According to PBEsol, Sn3SiGe in R3m has a volume of 29.1 Å3/atom.
At the MACE-MPA-0 (machine-learned potential) level, TiWCo3Pt3 in P-4m2 shows a volume of 13.9 Å3/atom.
At the SevenNet-0 (machine-learned potential) level, ZnOsF6 in No. 143 shows a volume of 14.0 Å3/atom.
According to r2SCAN, gallium antimonide (GaSb) in No. 166 has a volume of 29.1 Å3/atom.
According to PET-OMat-S (machine-learned potential), Cu2ZnGeSe4 in Fmm2 has a volume of 22.5 Å3/atom. Experimentally, Cu2ZnGeSe4 (I-42m) has a volume of 21.73 Å³/atom (diffraction).
At the MACE-MPA-0+D3(BJ) (machine-learned potential) level, AlSe in Cm shows a volume of 24.5 Å3/atom.
At the r2SCAN level, Ca2BiAsO6 in No. 36 shows a volume of 14.8 Å3/atom. Measurements on it find a volume of 14.75 Å³/atom (diffraction).
According to LDA+U, ErTiGe in No. 129 has a volume of 20.3 Å3/atom. In experiments on it, the volume is 20.07 Å³/atom (diffraction).
At the r2SCAN level, NiAuSn6 in No. 148 shows a volume of 24.0 Å3/atom.
At the EAM (force field) level, A15 Mo3Pt in No. 223 shows a volume of 16.0 Å3/atom. Measurements on Mo3Pt (Pm-3n) find a volume of 15.50 Å³/atom (diffraction).
At the r2SCAN level, yttrium scandate (YScO3) in No. 62 shows a volume of 12.2 Å3/atom.
According to rev-vdW-DF2, TiSn2S2Se4 in C2/m has a volume of 23.9 Å3/atom.
According to r2SCAN, La3Zn2CdGa9 in No. 22 has a volume of 20.3 Å3/atom.
At the PBEsol level, BaSr3Pt4In8 in Cm shows a volume of 24.3 Å3/atom.
At the r2SCAN level, Hf4Zr8AgAu3 in No. 139 shows a volume of 21.3 Å3/atom.
According to SevenNet-0 (machine-learned potential), WCo in P63/mmc has a volume of 13.3 Å3/atom.
At the PBEsol level, Cs4F3Br in No. 47 shows a volume of 32.2 Å3/atom.
According to PBEsol, ordered Hg0.5Zn0.5Te in No. 156 has a volume of 31.2 Å3/atom.
According to PBEsol, CoGaGe in No. 129 has a volume of 14.0 Å3/atom.
At the r2SCAN level, BaSr3Zn2 in P4mm shows a volume of 38.9 Å3/atom.
At the r2SCAN level, Cd4S2SeTe in No. 38 shows a volume of 28.6 Å3/atom.
According to PET-OMat-S (machine-learned potential), Ir3Ge in No. 140 has a volume of 14.6 Å3/atom.
According to EAM (force field), Fe3Pd4Ni in No. 139 has a volume of 13.3 Å3/atom.
According to MACE-MPA-0 (machine-learned potential), Hf2PdP2 in No. 194 has a volume of 16.9 Å3/atom.